formula	space group	case	theory	result	experimental value
D022 HfAl3	-	-	RPBE	density of states within about 0.2 eV of the Fermi level 0.323 states/eV per atom; mean Fermi velocity 6.485 10⁵ m/s	-
rhombohedral Al4C3	R-3m	+0.8% uniaxial strain along [0001]	r2SCAN	energy relative to the unstrained cell 0.846 meV/atom; uniaxial stress, positive in tension 2.981 GPa	-
NaNSe3	R-3c	-	PBEsol	energy of formation 0.20 eV per atom	-
Ba2BiTaO6	#148	-	LDA	energy of formation -2.98 eV per atom	-
B1 SrSe	-	at 2 GPa	GW (G₀W₀@PBE)	calculated smallest direct gap 4.004 eV	SrSe (NaCl structure, Fm-3m) at ambient pressure: smallest direct gap = 4.47 eV (2 K, at X)
ordered InP0.5As0.5	#122	-	PBEsol	elastic constant C44 39.01 GPa; Poisson's ratio (Hill average) 0.293; Vickers hardness (empirical estimate) 4.403 GPa; longitudinal speed of sound in a polycrystal 4.374 km/s; transverse speed of sound in a polycrystal 2.367 km/s; elastic Debye temperature 262.9 K	-
TaMo2	#139	-	EAM (force field)	volume 16.3 Å³ per atom	-
tetragonal YC2	#139	-	SevenNet-0 (machine-learned potential)	volume 14.1 Å³ per atom	volume = 13.95 Å³/atom (diffraction)